First-principles data

The (010) facet of PdNi3 (space group #11) (slab thickness = 5.4 Å) was studied in MEAM (force field), where its surface energy equals 1.8 J/m2.
Within DFT-PBE, neutral N at an interstitial site in AlB2-type TaB2 (space group #191) (+0.75% biaxial strain in the (0001) plane, 24-atom supercell) is found to have a density of states within about 0.4 eV of the Fermi level of 0.294 states/eV per atom.
Within DFT-PBE, the (001) surface of scheelite-type HfSiO4 (space group I41/a) (7.9 Å film) is found to have a mean distance to the nearest neighbour of 1.741 Å, a distance between the film's outermost nuclei of 6.967 Å and a shortest distance between two atoms of 1.668 Å.
A neutral As-site vacancy in zincblende GaAs (32-atom supercell) was studied in DFT-PBE, where its mean outward shift of the defect site's first shell of neighbours equals -0.127 Å and its largest shift of a host atom equals 0.510 Å.
Within PET-OMat-S (machine-learned potential), WMoIrCo4Cu (space group #6) is found to have a volume of 12 Å³/atom.
Experimentally, GaSe (P63mc) has a band gap of 3.5 eV (film, 1 layer, 77 K, scanning tunnelling spectroscopy). Within r2SCAN+D3(BJ), a two-dimensional structure of 4H-GaSe (3 layers thick) is found to have a theoretical band gap of 1.8 eV.
Within DFT-PBEsol, the (100) facet of CaPd2As2 (space group #139) (slab thickness = 4.3 Å) (remark: doubtful) is found to have a density of states within about 0.2 eV of the Fermi level of 0.431 states/eV per atom.
The (110) surface of Ta2ReRu (space group Fm-3m) (4.5 Å film) was studied in DFT-PBE, where its surface energy equals 2.5 J/m2.
Within DFT (LDA), HfScZr2Cu4Si8 (space group #107) is found to have a density of states within about 0.4 eV of the Fermi level of 0.411 states/eV per atom.
Within DFT-PBEsol, the (11-20) facet of Co2AlSi2 (space group #164) (slab thickness = 5.8 Å) is found to have a surface energy of 1.9 J/m2.
Within PET-OMAD-S (machine-learned potential), a Pb dopant on a Hg site in Cu3HgC (space group #166) (1 out of 7) is found to have a substitution energy of 0.5 eV.
The (11-20) facet of TiCrCN (space group #160) (slab thickness = 5.9 Å) was studied in DFT-PBEsol (remark: not the ground state), where its surface energy equals 2.7 J/m2.
Within MACE-MPA-0 (machine-learned potential), a neutral Cu-site vacancy in IrCuAl2 (space group #67) (32-atom cell, chemical potentials of the pure elements) is found to have a formation energy of 0.9 eV.
TiZrCN (space group #160) was studied in DFT (LDA), where its density of states within about 0.4 eV of the Fermi level equals 0.302 states/eV per atom.
A Se dopant on a N site (site 6 of 8) in SnSi5N8 (space group #6) (1 out of 16) was studied in TPSS, where its net spin moment of the cell equals 1 μB and its largest spin moment on one atom equals 0.275 μB.
Within LAK, a sheet of InSe (space group R3m) (1 layer) is found to have an ionization potential of 6.3 eV.
Within DFT-PBE, the (110) facet of TiTaNbC3 (space group #107) (slab thickness = 4.4 Å) is found to have a density of states within about 0.2 eV of the Fermi level of 0.406 states/eV per atom.
Cs2Os4O11N (space group C2) (middle pair) was studied in DFT (r2SCAN), where its density of states within about 0.4 eV of the Fermi level equals 0.488 states/eV per atom and its interaction energy of the pair (negative for attraction) equals 0.058 eV.
YSc2N3 (space group Immm) was studied in revPBE (remark: doubtful: it includes the strain energy of another functional's geometry), where its formation energy equals -1.9 eV/atom.
Within DFT-PBEsol, the (11-20) facet of RuCoAl4 (space group #166) (slab thickness = 4.1 Å) (remark: doubtful: it includes the strain energy of another functional's geometry) is found to have a surface energy of 1.6 J/m2.
Within DFT-PBEsol, a Ge dopant on an Al site (next to 6 Al, 3 Nb and 3 Ti) in TiNb3Al2C2 (space group #156) (1 out of 8) is found to have a lattice constant a of 3.070 Å, a lattice constant c of 13.76 Å, a mean distance from the doped site to its 12 nearest neighbours of 2.945 Å and a change in volume per atom of -0.426 %.
The (11-20) surface of CaGeSi (space group R3m) (5.9 Å film) was studied in PBE+D3(BJ) (remark: doubtful: it includes the strain energy of another functional's geometry), where its surface energy equals 1.1 J/m2.
Within DFT-PBE, Zn2SnSiO6 (space group #8) is found to have a density of 5.002 g/cm³, a mean distance to the nearest neighbour of 1.886 Å, a lattice constant a of 11.18 Å, a lattice constant b of 3.036 Å, a lattice constant c of 8.030 Å and a β of the conventional cell of 114.5 °.
A P dopant on a Te site in wurtzite MgTe (5.56% P-doped, under -0.75% (0001) epitaxial strain) was studied in DFT-PBE (remark: doubtful), where its net spin moment of the cell equals 0.232 μB and its largest spin moment on one atom equals 0.038 μB.